DFT results

According to r2SCAN, the (010) AlCuNi surface (Cmcm) (11.7-Å-thick slab) has an E_vac − E_F of 4.74 eV.

According to HSE03, the (11-20) surface of Co3Ni (R-3m) (6.1 Å film) has a magnetic moment per atom of 1.67 μB/atom.

In the lab, Al0.6Ga0.4N (alloy, wurtzite, P63mc) shows a band gap of 4.72 eV (film, 295 K, optical transmission). At the HSE06 level, Ga2Al3N5 (C2/m) shows a calculated minimum direct band gap of 4.257 eV.

At the r2SCAN+rVV10+SOC level, As5In7SbSn (P1) (dopants on nearby sites) (remark: doubtful: it includes the strain energy of another functional's geometry) shows a pairwise interaction energy ΔE_int (positive = repulsive) of -0.173 eV.

At the SG4 level, PtSbYb (F-43m) shows a density of states within about 0.4 eV of the Fermi energy of 0.657 states/eV per atom.

At the rVV10 level, SnPb5Se8 (C2/m) shows a ρ_calc of 6.892 g/cm³, an average nearest-neighbor distance of 2.881 angstrom, a cell parameter a of 26.03 angstrom, a cell length b of 4.494 angstrom, a lattice parameter c of 7.593 angstrom and a β angle of the conventional unit cell of 104.2 degrees.

When MnB2 (P6/mmm) is measured, the ordered moment is 2.6 μB (for Mn, by neutron diffraction). According to HSE06, MnB2 (P6/mmm) (remark: not the ground state) has a density of states within about 0.4 eV of the Fermi energy of 0.243 states/eV per atom, a spin polarisation near the Fermi level of 48.58 % and a maximum spin magnetic moment on a single atom of 3.002 μ_B.

According to HSEsol, As2CoLa (P4/nmm) has a density of states within about 0.2 eV of the Fermi energy of 0.477 states/eV per atom, a spin polarisation near the Fermi level of 6.14 % and a maximum spin magnetic moment on a single atom of 0.908 μ_B.